Computed values

When Sn3Si7 [R3m] (+2% uniaxial strain along [11-20]) is calculated with PBEsol, the average DOS within approximately ±0.2 eV of the Fermi level is 0.062 states/eV per atom, the elastic strain energy is 2.796 meV atom⁻¹ and the uniaxial stress σ (positive in tension) is 1.912 GPa.
We ran PET-OMat-S (machine-learned potential) on zircon-type lutetium vanadate [No. 141] ([001] axis strained uniaxially by +1.5%) and found that its elastic strain energy is 2.090 meV atom⁻¹ and its uniaxial stress σ (positive in tension) is 3.391 GPa.
We ran PBE+SOC on face-centered cubic elemental ruthenium and found that its average DOS within approximately ±0.2 eV of the Fermi level is 1.056 states/eV per atom and its average Fermi velocity is 6.857 10⁵ m/s.
When Bi2Te2Se [R-3m] (-2% biaxial strain in the (0001) plane) is calculated with PBE+D3(BJ), the (0001) out-of-plane strain is 2.204 %.
We ran PBE on iron platinum [No. 166] (spin polarisation off) and found that its average DOS within approximately ±0.4 eV of the Fermi level is 1.869 states/eV per atom.
We ran PBE+U on EuPt2Ge2 [No. 14] and found that its enthalpy of formation is -0.81 eV/atom.
We ran PBEsol on fcc cobalt metal (spin polarisation off) and found that its volume per atom is 9.8 A^3/atom. When Co (Fm-3m) is measured, the volume is 11.13 Å³/atom (291 K, diffraction).
We ran PBE on pyrite-type CdSe2 [No. 205] (-1% biaxial strain parallel to (001)) and found that its calculated VBM–CBM gap is 0.71 eV.
When W2MoSi6 [No. 21] (under 10 GPa pressure) is calculated with PET-OMat-S+D3(BJ) (machine-learned potential) (remark: without LO-TO splitting), the highest phonon wavenumber at q = 0 (without LO–TO splitting) is 467 1/cm.
When ScGe2TaO6 [No. 123] is calculated with PBEsol, the cell parameter a is 3.971 angstrom, the lattice parameter c is 8.037 angstrom, the ρ is 6.119 g/cm^3 and the mean NN distance is 2.096 angstrom.
When ordered Na0.5Li0.5NbO3 [No. 146] (-0.8% biaxial strain parallel to (0001)) is calculated with PBE, the volume per atom is 12.2 A^3/atom.
When defect chalcopyrite mercury selenogallate [No. 82] (+1.5% [001] uniaxial strain, lateral dimensions fixed) is calculated with LDA, the hole effective mass (harmonic mean over directions) is 0.202 mₑ.
When CoCuGe2 [No. 58] is calculated with PET-OMat-S (machine-learned potential), the K0 is 126 GPa.
When WNbC2 [No. 25] is calculated with PET-MAD-S 1.6 (machine-learned potential), the enthalpy of formation is -0.32 eV/atom.
We ran PBE on Ag2InSn [Cmmm] (-2% biaxial strain in the (010) plane) and found that its average of the two in-plane principal stresses (tension taken as positive) is -2.216 GPa.
When Ti2TaNi3Ge3 [No. 38] is calculated with PBE, the volume per atom is 14.1 A^3/atom.
We ran PBE on AuGaBi2 [No. 123] and found that its enthalpy of formation is 0.07 eV/atom.
When GaAlAsBi [No. 25] ([001] axis strained uniaxially by +1%) is calculated with r2SCAN, the elastic strain energy is 0.517 meV atom⁻¹ and the uniaxial stress σ (positive in tension) is 0.643 GPa.
When Mg4SSeTe2 [P3m1] is calculated with PBE, the hole effective mass (harmonic mean over directions) is 0.520 mₑ, the modulus of rigidity (Hill average) is 13.82 GPa, the VRH-averaged elastic modulus E is 37.17 GPa, the elastic tensor component C11 is 59.84 GPa and the elastic tensor component C12 is 31.55 GPa.
When ordered Hf0.25Ti0.75O2 [No. 65] (+1.5% biaxial strain parallel to (100)) is calculated with r2SCAN, the calculated smallest valence-to-conduction band gap at the same k-point is 2.410 eV.
We ran PBEsol on TiWO5 [No. 107] (remark: doubtful) and found that its CBM effective mass is 0.37 mₑ.
We ran LDA on D022 titanium trialuminide and found that its volume per atom is 15.2 A^3/atom.
We ran PBEsol+D3(BJ) on ordered ZnS0.5Te0.5 [No. 186] and found that its volume per atom is 23.1 A^3/atom.
When zincblende mercury(II) selenide [No. 216] (-1.2% biaxial strain parallel to (111)) is calculated with r2SCANh, the calculated VBM–CBM gap is 0.00 eV. In experiments on unstrained HgSe (F-43m), the band gap is 0.0 eV (zero-gap material).